Calculated properties

FeSbS (P21/c) was studied in r²SCAN+rVV10, where its mean atomic volume equals 16.3 Å³ per atom. In experiments on it, the volume is 16.59 Å³/atom (diffraction).